Computed values

* Sb<sub>2</sub>O<sub>3</sub> (Fd-3m, cubic): r²SCAN D<sub>calc</sub> 5.37 g/cm^3, energy relative to competing phases -57 meV atom⁻¹, cohesive energy 4.13 eV atom⁻¹ [measured: density = 5.5 g/cm³ (senarmontite, 298 K); Sb2O3 (phase not stated): cohesive energy = 4.14 eV per atom (heats of formation)]
* NaAl<sub>2</sub>B<sub>4</sub> (Immm, orthorhombic): PBEsol net magnetic moment μ 0.0 μ_B/atom
* tetragonal KBiTi<sub>2</sub>O<sub>6</sub> (P4mm, tetragonal): r²SCAN D<sub>calc</sub> 6.15 g/cm^3, cohesive energy 5.57 eV atom⁻¹ [measured: K0.5Bi0.5TiO3 (alloy, tetragonal, P4mm): density = 5.77 g/cm³ (ceramic, 298 K, X-ray density, powder XRD Rietveld)]
* Zr<sub>4</sub>Nb<sub>5</sub>MoAl<sub>2</sub> (Amm2, orthorhombic): r²SCAN atomic volume 19 Å³ per atom
* RaPtF<sub>6</sub> (R-3, rhombohedral), temperature: 300: Boltzmann equation in r2SCAN lattice thermal conductivity (κ<sub>xx</sub> + κ<sub>yy</sub> + κ<sub>zz</sub>)/3 at 300 K (r2SCAN, BTE) 2.59 W m⁻¹ K⁻¹
* LiPdCu4 (P4/mmm): phonons alone in r2SCAN, at 300 K electron λ<sub>mfp</sub> (300 K, r2SCAN) 27.0 nm
* RbNa<sub>2</sub>AlH<sub>6</sub> (R3, rhombohedral): PBEsol net magnetic moment μ 0.0 μ_B/atom
* LiThSb<sub>2</sub> (P4/nmm, tetragonal): r2SCAN+rVV10 E<sub>form</sub> -0.9 eV atom⁻¹
* Mg2SnS4 (Pnma): r²SCAN (remark: without LO-TO splitting) highest phonon wavenumber at q = 0 (without LO–TO splitting) 398 1/cm [measured: highest zone-centre phonon = 400 cm⁻¹ (Raman)]
* NaAgCl2 (P4/mmm): r²SCAN net magnetic moment μ 0.0 μ_B/atom
* AcTe (Fm-3m, cubic): r²SCAN lowest principal value of ρ<sub>e</sub>-ph at 300 K from the r2SCAN functional 31.07 μΩ-cm, ratio of the largest to the smallest principal resistivity calculated with r2SCAN 1, electrical resistivity due to phonon scattering at 77 K, calculated with Ziman's formula and the r2SCAN functional 7.19 μΩ-cm, phonon-limited temperature coefficient of resistivity α (r2SCAN, 300 K) 0.34 % per K, Drude mean free time of electrons at 300 K from the r2SCAN functional 5.7 fs, intraband plasma energy at the r2SCAN level 5.27 eV
* MgBeTe<sub>2</sub> (I-42d, tetragonal): r2SCAN+rVV10 electron effective mass for density of states calculations 0.38 mₑ, minimum directional electron effective mass 0.33 mₑ, m*<sub>e</sub> along the heaviest axis 0.54 mₑ, vertical energy gap from the conduction band edge to the next band up 0.82 eV, valence-band DOS effective mass 1.04 mₑ, hole effective mass in the lightest direction 0.61 mₑ
* ThMgAsN (P4/nmm, tetragonal): HSE06 computed energy band gap 1.6 eV
* BaCaNCl (R3m): r2SCAN+rVV10 (remark: without LO-TO splitting) highest phonon wavenumber at q = 0 (without LO–TO splitting) 418 1/cm
* LiYSi (P-62m, hexagonal): r²SCAN D<sub>calc</sub> 3.40 g/cm^3, energy relative to competing phases -68 meV atom⁻¹, cohesive energy 4.12 eV atom⁻¹, electronic density of states at the Fermi level N(E<sub>F</sub>) 0.06 per eV per atom
* NbMoO<sub>5</sub>(OH) (P2<sub>1</sub>, monoclinic): r²SCAN optical dielectric constant calculated with r2SCAN 4.94